CaAl2Ge2 (P-3m1), (10-11) surface by RPBE → ΔE_O (RPBE) -0.502 eV
spinel Cu2GeO4 (I4_1/amd) by r²SCAN → mass loss as O2 in the first decomposition step 12.1 %
Hf3CdC2 (hafnium cadmium carbide) (P6_3/mmc) by r²SCAN → bulk modulus B 148 GPa
Ca3MgSi2O8 (P21/c) by HSE06 → calculated smallest direct gap 6.85 eV
Cu4ZrS4 (copper zirconium sulfide) (I-42m) by the study of doping limits (r2SCAN+rVV10, against HSE06's band edges) → n-type dopability limit below the conduction-band minimum (CBM) 1.36 eV, VBM-referenced Fermi energy at the hole-doping limit 0.78 eV
ordered LaI1.5Cl1.5 (Cm) by r2SCAN+rVV10 → density 5.04 g cm⁻³, ΔE vs. competing phases 43 meV atom⁻¹, atomisation energy per atom 4.38 eV atom⁻¹
Sc3InS6 (scandium indium sulfide) (R3) by r2SCAN+rVV10 → volume per atom 21.3 Å3/atom
PbTcO3 (lead technetium oxide) (Imma), neutral vacancy on the O sublattice by r²SCAN → total magnetic moment change ΔM upon vacancy formation 0.00 Bohr magnetons
Sr15BeCo8Nb8O48 (P1) by r2SCAN+U → volume per atom 11.7 Å3/atom
LiIn5S8 (lithium indium sulfide) (P-42m) by r2SCAN+rVV10 → formation energy -0.83 eV atom⁻¹
Zn2Al2S5 (zinc aluminum sulfide) (P2_1) by r²SCAN → bulk modulus B 47 GPa
NaCl-type neodymium monoselenide by r2SCAN+rVV10 → volume per atom 26.3 Å3/atom [measured: volume 24.25 Å³/atom (diffraction)]
YPt5As (yttrium platinum arsenide) (P4/mmm) by r²SCAN → shear modulus G 57 GPa, modulus of elasticity 157 GPa
Zr3Ge2 (P4/mbm) by r2SCAN+rVV10 → magnetic moment per atom 0.00 μ_B/atom
Ba8Mn8O21 (barium manganese oxide) (Pm) by HSE06 → calculated smallest direct gap 2.54 eV
MgPdTe (magnesium palladium telluride) (Pnma) by r²SCAN → volume per atom 21.4 Å3/atom